Calculated properties

- ZrTi2SnTe8 [P2/m], neutral Ti antisite on the Te site (TiTe) (next to 2 Ti and 1 Zr), 24-atom simulation cell: r2SCAN+rVV10 DOS within ~0.4 eV of EF 0.505 states/eV per atom
- MnP-type cobalt monophosphide(100) surface, thickness t = 5.0 Å: r²SCAN DOS within ~0.2 eV of EF 0.766 states/eV per atom
- TeSe5 [C2]: GLLB-SC (remark: doubtful) direction-averaged hole mass mh (harmonic mean) 0.200 m_0
- magnesium sulfide, thin (001)-oriented layer, ~10 Å thick, outermost Mg replaced by Cd: PBE+D3(BJ) CBM depth below vacuum 4.39 eV
- BiInS3, nanosheet: PBEsol (remark: doubtful) valence band maximum below the vacuum level 6.20 eV
- InAlNSb [P3m1], (11-20) surface, 3.9 Å film: PBE (remark: doubtful: it includes the strain energy of another functional's geometry) E_surf 0.16 J/m2
- LaTaN2O(110) surface [Fmmm], thickness t = 8.4 Å: PBEsol valence band maximum below the vacuum level 4.74 eV
- half-Heusler HfPtGe(110) surface [F-43m], thickness t = 8.6 Å: PET-MAD-S 1.6 (machine-learned potential) E_surf 2.10 J/m2
- bcc Fe [Im-3m], (001) surface, 9.9 Å film: PBE DOS within ~0.2 eV of EF 1.119 states/eV per atom, spin polarization ratio near the Fermi energy -19.92 %, largest on-site spin moment 2.932 μ_B
- tetragonal CsAuCl3 perovskite [I4/mmm]: PBEsol length of lattice vector a 7.311 Å, length of lattice vector c 10.82 Å [measured: a = 7.51, c = 10.89 Å (K7_6)]
- Nb3Co5Ni3 [Cm]: r²SCAN magnetic moment 0.39 μB per atom
- ordered Hf0.5Ti0.5Si2 [P-1], neutral O in an interstitial position (O_i), 36-atom host supercell, chemical potentials taken from the elemental phases: PBE (remark: doubtful: it includes the strain energy of another functional's geometry) energy of formation -0.62 eV
- YRu3Al2 [P6/mmm]: PBE (remark: doubtful: the average over energy may be far from the value at the Fermi level itself, and can even change the other way) DOS within ~0.4 eV of EF 1.104 states/eV per atom
- YScAl2O6 [R3]: LDA volume per atom 10.2 Å^3/atom
- CsO3Cl [Pmn21]: MACE-MPA-0 (machine-learned potential) (remark: doubtful: it relaxed to a cell whose proportions differ from the given one's by over 8%) formation energy -0.94 eV/atom [measured: CsO3Cl (R3m): formation enthalpy -412 kJ/mol (at 298 K)]
- V3CN2 [P-3m1]: PBEsol DOS within ~0.4 eV of EF 0.729 states/eV per atom